Within PW91, TiNbSr2O6 (space group P4/mmm, No. 123) (biaxially strained by +0.5% in the (001) plane) is found to have an average DOS within approximately ±0.2 eV of the Fermi level of 0.215 states/eV per atom. InCu2La2 (space group P4/mbm, No. 127) was studied in PBE+D3, where its average DOS within approximately ±0.2 eV of the Fermi level equals 0.772 states/eV per atom. Within TPSS, SnMgSTe (space group P4/mmm, No. 123) is found to have an average DOS within approximately ±0.2 eV of the Fermi level of 0.077 states/eV per atom. Within r²SCAN, ThSbTe (space group P4/nmm, No. 129) is found to have an average DOS within approximately ±0.2 eV of the Fermi level of 0.439 states/eV per atom, a G_VRH of 35.86 GPa, a Hill-averaged Young's modulus of 92.41 GPa, a C11 of 107.7 GPa, a C12 of 63.23 GPa and a C13 of 47.97 GPa. Within PBE, ZrC (space group P63/mmc, No. 194) (NiAs-type before relaxation) is found to have an average DOS within approximately ±0.2 eV of the Fermi level of 0.284 states/eV per atom, an average Fermi velocity of 4.266 10⁵ m/s and a ΔE relative to the B1 phase of 551.3 meV per atom. PtW2 (space group Fm-3m, No. 225) was studied in PBEsol+SOC, where its average DOS within approximately ±0.2 eV of the Fermi level equals 1.279 states/eV per atom and its average Fermi velocity equals 3.889 10⁵ m/s. Within RPBE, SnS (space group P63/mmc, No. 194) is found to have an average DOS within approximately ±0.2 eV of the Fermi level of 0.078 states/eV per atom. Within PBE, TiHfSiGe (space group Pmm2, No. 25) (under an applied pressure of 4 GPa) is found to have an average DOS within approximately ±0.2 eV of the Fermi level of 0.518 states/eV per atom. When unstrained MnBi (P63/mmc) is measured, the ordered moment is 4.18 μB (for Mn, 10 K, neutron powder diffraction). Within r²SCAN, MnBi (space group P63/mmc) (-1.2% biaxial strain in the (0001) plane) is found to have an average DOS within approximately ±0.2 eV of the Fermi level of 0.395 states/eV per atom, an average Fermi velocity of 5.952 10⁵ m/s, a spin polarisation in the vicinity of the Fermi level of -2.43 % and a maximum local spin moment of 3.777 Bohr magnetons. Within PBEsol, Bi2OsFeI2 (space group P2/m, No. 10) ((100) in-plane biaxial strain of +3%, no out-of-plane cell relaxation) is found to have an average DOS within approximately ±0.2 eV of the Fermi level of 0.851 states/eV per atom, a spin polarisation in the vicinity of the Fermi level of -14.74 %, a maximum local spin moment of 1.800 Bohr magnetons, an E_strain of 18.68 meV per atom and a mean biaxial stress (tension positive) of 2.626 GPa. Within LDA, Pd3CoGeSi3 (space group Pm, No. 6) ((001) in-plane biaxial strain of +2%, no out-of-plane cell relaxation) is found to have an average DOS within approximately ±0.2 eV of the Fermi level of 0.292 states/eV per atom, an E_strain of 13.23 meV per atom and a mean biaxial stress (tension positive) of 7.329 GPa. Sn2Ag3Au3 (space group Pmm2, No. 25) was studied in PW91, where its average DOS within approximately ±0.2 eV of the Fermi level equals 0.267 states/eV per atom. Within PBEsol, δ-WN (space group P-6m2) (at 10 GPa) is found to have an average DOS within approximately ±0.2 eV of the Fermi level of 0.492 states/eV per atom and an average Fermi velocity of 7.336 10⁵ m/s. SiGe (space group P2/c) (+1.5% biaxial strain in the (001) plane) was studied in PBE, where its average DOS within approximately ±0.2 eV of the Fermi level equals 0.398 states/eV per atom, its E_strain equals 4.009 meV per atom and its mean biaxial stress (tension positive) equals 2.460 GPa. YLaTe6 (space group Amm2, No. 38) (biaxially strained by +0.5% in the (001) plane) was studied in PBE+D3(BJ), where its average DOS within approximately ±0.2 eV of the Fermi level equals 0.265 states/eV per atom, its E_strain equals 0.758 meV per atom and its mean biaxial stress (tension positive) equals 0.714 GPa. hexagonal Pd2Ge (biaxially strained by +1.5% in the (10-10) plane) was studied in PBEsol, where its average DOS within approximately ±0.2 eV of the Fermi level equals 0.244 states/eV per atom, its E_strain equals 3.475 meV per atom and its mean biaxial stress (tension positive) equals 2.451 GPa. Pb4As (space group I4/mmm, No. 139) was studied in AM05, where its average DOS within approximately ±0.2 eV of the Fermi level equals 0.495 states/eV per atom. MoCrTaC3 (space group P3m1, No. 156) (biaxially strained by -1% in the (0001) plane) was studied in PBEsol, where its average DOS within approximately ±0.2 eV of the Fermi level equals 0.479 states/eV per atom, its spin polarisation in the vicinity of the Fermi level equals 3.20 % and its maximum local spin moment equals 1.643 Bohr magnetons. MnCo3 (space group Pm-3m, No. 221) (biaxially strained by +0.5% in the (001) plane) was studied in PBEsol (remark: doubtful), where its average DOS within approximately ±0.2 eV of the Fermi level equals 1.938 states/eV per atom, its average Fermi velocity equals 2.158 10⁵ m/s, its E_strain equals 0.675 meV per atom and its mean biaxial stress (tension positive) equals 2.338 GPa. Within PBE, IrRu (space group P4/mmm, No. 123) is found to have an average DOS within approximately ±0.2 eV of the Fermi level of 0.948 states/eV per atom and an average Fermi velocity of 6.678 10⁵ m/s. NiPdSi4 (space group R-3m, No. 166) (in the unit cell of CoNiSi4) was studied in optB86b-vdW, where its average DOS within approximately ±0.2 eV of the Fermi level equals 0.312 states/eV per atom. Within LDA, MoTaS3Se (space group P3m1, No. 156) is found to have an average DOS within approximately ±0.2 eV of the Fermi level of 0.416 states/eV per atom. VTaO4 (space group Cmmm) was studied in PBEsol, where its average DOS within approximately ±0.2 eV of the Fermi level equals 0.553 states/eV per atom, its spin polarisation in the vicinity of the Fermi level equals 88.47 % and its maximum local spin moment equals 1.673 Bohr magnetons. Within PBE, Pd3Pt3Fe2 (space group P4mm, No. 99) is found to have an average DOS within approximately ±0.2 eV of the Fermi level of 0.931 states/eV per atom, a spin polarisation in the vicinity of the Fermi level of -39.51 % and a maximum local spin moment of 3.254 Bohr magnetons. IrTiO4 (space group Cmmm, No. 65) (-1% strain applied along the [001] axis) was studied in LDA, where its average DOS within approximately ±0.2 eV of the Fermi level equals 0.363 states/eV per atom. PdCaOS (space group Pmmm, No. 47) was studied in rSCAN, where its average DOS within approximately ±0.2 eV of the Fermi level equals 0.511 states/eV per atom and its average Fermi velocity equals 3.003 10⁵ m/s. Within PBE, SnGe (space group P63/mmc, No. 194) is found to have an average DOS within approximately ±0.2 eV of the Fermi level of 0.520 states/eV per atom and an average Fermi velocity of 9.757 10⁵ m/s. ZnPbSe2 (space group R-3m, No. 166) was studied in PBEsol, where its average DOS within approximately ±0.2 eV of the Fermi level equals 0.057 states/eV per atom, its G_VRH equals 23.55 GPa, its Hill-averaged Young's modulus equals 63.19 GPa, its C11 equals 90.52 GPa, its C12 equals 53.87 GPa and its C13 equals 51.42 GPa. Ru2SrBaO6 (space group Imm2, No. 44) was studied in LDA, where its average DOS within approximately ±0.2 eV of the Fermi level equals 0.691 states/eV per atom, its spin polarisation in the vicinity of the Fermi level equals -3.93 % and its maximum local spin moment equals 0.974 Bohr magnetons. CoB (space group Pnma, No. 62) (+1% strain applied along the [100] axis) was studied in PBE (remark: doubtful), where its average DOS within approximately ±0.2 eV of the Fermi level equals 0.201 states/eV per atom. Al3AuLa (space group I4mm, No. 107) was studied in PBE, where its average DOS within approximately ±0.2 eV of the Fermi level equals 0.266 states/eV per atom. Hg5La (space group P6/mmm, No. 191) was studied in PBEsol, where its average DOS within approximately ±0.2 eV of the Fermi level equals 0.466 states/eV per atom.